DFT-PBEsol run on rutile VO2(001), t_film = 4.2 Å finished: workfunction = 4.8 eV [observed: VO2 (P21/c): work function 4.81 eV]
DFT-PBE run on Te-I(0001), t_film = 6.0 Å finished: ionization energy = 5.6 eV [observed: Te (P3121): ionisation energy 4.9 eV (photoemission threshold)]
BLYP run on tetragonal WSi2 (I4/mmm), (001) surface, 15.6 Å film finished: N(E) within ~0.2 eV of E_F = 0.328 states/eV per atom
HSE06@PBE run on GeSb2Te4, Sb-site Bi (site 1 of 2) in a sheet, substitution level 1/8 finished: theoretical widest band gap in the vicinity of the Fermi level = 0.643 eV, theoretical HOMO-LUMO energy gap ΔE_HL = 0.643 eV
DFT-PBEsol run on CoNiSi2(110) (No. 26), t_film = 8.2 Å finished: surface energy γ = 2.0 J m-2
PET-OMAD-S (machine-learned potential) run on C49 TiSi2 (Cmcm), neutral Si vacancy (8-fold site), 30-atom cell, Si-rich finished: formation energy E_f = 1.6 eV
DFT-PBEsol run on BiSb (No. 13) finished: closest atom–atom distance = 2.929 angstrom
rev-vdW-DF2 run on Cr3AlO4Cl4 (No. 38), two-dimensional crystal, 1-layer slab finished: largest local spin magnetic moment μ_spin = 2.826 μB
DFT-PBE run on ferroelectric LiTaO3 (R3c), (11-20) surface, 10.3 Å film finished: theoretical band-gap energy = 3.5 eV [observed: bulk LiTaO3 (R3c): band gap 4.64 eV (optical absorption edge)]
non-SCC DFTB+LJ (tight binding) run on 3R-MoS2 (No. 160), two-dimensional crystal, 1-layer slab finished: CBM effective mass = 0.61 m₀
DFT-r2SCAN run on Al2NP(11-20) (No. 156), t_film = 5.2 Å finished: surface energy γ = 0.8 J m-2
DFT-PBE run on WMoO4 (No. 8) (remark: doubtful: it includes the strain energy of another functional's geometry) finished: E_form = -1.9 eV atom⁻¹
HSE06@PBE run on GeBiSbTe4, two-dimensional crystal (remark: doubtful) finished: E_vac − E_CBM = 4.0 eV
DFT-PBE run on Cu3SbSe4 (I-42m), I substituting for Se, 1 in 16 finished: N(E) within ~0.4 eV of E_F = 0.462 states/eV per atom
WC run on Ga2AlAsSb2(100) (No. 44), t_film = 6.4 Å finished: E_vac − E_CBM = 4.6 eV
vdW-DF-C09 run on GaAl5PAs5 (Pm) finished: hole eff. mass (directional harmonic avg.) = 0.220 m₀
EAM (force field) run on Fe2Ni3Al5(010) (No. 12), t_film = 7.9 Å finished: surface energy γ = 1.2 J m-2
PET-OMAD-S (machine-learned potential) run on TaNbC(11-20) (No. 156), t_film = 6.2 Å finished: surface energy γ = 3.4 J m-2
DFT-PBE run on rutile-type SiO2, Si-site Pd, substitution level 1/8 (remark: doubtful: it includes the strain energy of another functional's geometry) finished: energy of substitution = 7.9 eV
PBE+D3(BJ) run on Sb2Se2Te (No. 160), two-dimensional crystal, N = 3 layers (remark: doubtful) finished: ionization energy = 4.3 eV
DFT-PBE run on WMoS4 (No. 59), two-dimensional crystal, 1-layer slab finished: ionization energy = 5.8 eV
DFT-PBE run on GaAlAsSb (R3m), (11-20) surface, 4.2 Å film finished: E_vac − E_CBM = 3.7 eV
MACE-MPA-0 (machine-learned potential) run on ferroelectric LiNbO3 (No. 161) finished: average volume per atom = 11 A^3/atom [observed: volume 10.55 Å³/atom (diffraction)]
PW91 run on TiSi (Cmmm), (010) surface, 4.1 Å film finished: workfunction = 3.6 eV